Calculated properties

[PBE+D3] CuInTe2 (I-42d): E_f = -0.18 eV atom⁻¹; vs measured: formation enthalpy -0.2775 eV/atom
[DFT-LDA] Cu3SbSe3 (Pnma): E_f = -0.11 eV atom⁻¹; vs measured: formation enthalpy -164 kJ/mol (298 K, EMF)
[revPBE] Heusler Pd2LiGe (Fm-3m, #225): E_f = -0.58 eV atom⁻¹
[r2SCAN+U] Fe2YbO4 (R-3m, #166): E_f = -2.29 eV atom⁻¹
[HSE06 hybrid DFT] delafossite CoPdO2 (R-3m): E_f = -1.04 eV atom⁻¹
[optB86b-vdW] rock-salt SrSe (Fm-3m): E_f = -2.15 eV atom⁻¹; vs measured: formation enthalpy -406 kJ/mol (298.15 K)
[GGA-PBE] alpha-BiB3O6 (C2) (remark: it relaxed far from the starting structure): E_f = -2.14 eV atom⁻¹
[rVV10] ScGdS3 (Pnma, #62): E_f = -2.11 eV atom⁻¹
[r2SCAN, corrected for spin-orbit coupling] zinc blende HgSe (F-43m, #216): E_f = -0.27 eV atom⁻¹; vs measured: formation enthalpy -43.3 kJ/mol
[r2SCANh] PbVO3Cl (Pnma): E_f = -2.09 eV atom⁻¹
[r2SCAN+rVV10] BaTe4O9 (C2/c, #15): E_f = -1.51 eV atom⁻¹
[revPBE+D3] tetrahedrite Cu12Sb4S13: E_f = -0.20 eV atom⁻¹; vs measured: formation enthalpy -929 kJ/mol, or -0.332 eV per atom (at 298 K, by electromotive force measurements)
[r2SCAN, corrected for spin-orbit coupling] SiI4 (Pa-3, #205): E_f = -0.42 eV atom⁻¹; vs measured: formation enthalpy -189.5 kJ/mol (298 K)
[vdW-DF3-opt2] B1 LaS: E_f = -2.29 eV atom⁻¹; vs measured: formation enthalpy -109 kcal/mol, or -2.36 eV/atom (298 K)
[HSE06 hybrid DFT] In3Ru (P4_2/mnm, #136): E_f = -0.31 eV atom⁻¹
[rVV10] CsH2PO4 (P2_1/m, #11): E_f = -1.89 eV atom⁻¹; vs measured: formation enthalpy -374 kcal/mol (298 K)
[HSE06 hybrid DFT] monoclinic TaInO4: E_f = -2.45 eV atom⁻¹
[r2SCANh] BaHgS2 (Pmc21): E_f = -1.42 eV atom⁻¹
[HSE06 hybrid DFT] CuLaOS (P4/nmm, #129): E_f = -2.22 eV atom⁻¹
[PET-OMATPES (a learned potential that was trained on r2SCAN), at its own relaxed structure and not DFT's] C15 Pt2Ce: E_f = -1.11 eV atom⁻¹
[optB86b-vdW] cubic Laves phase Ir2Ho: E_f = -0.84 eV atom⁻¹
[r2SCAN, corrected for spin-orbit coupling] C40 TaSi2 (P6422): E_f = -0.46 eV atom⁻¹; vs measured: formation enthalpy -119.2 kJ/mol (298 K)
[r2SCAN meta-GGA] rhombohedral BiI3 (R-3, #148): E_f = -0.54 eV atom⁻¹; vs measured: formation enthalpy -150 kJ/mol (298 K)
[r2SCANh] NdPt2 (Fd-3m): E_f = -1.20 eV atom⁻¹; vs measured: formation enthalpy -293.8 kJ/mol (powder, direct synthesis calorimetry)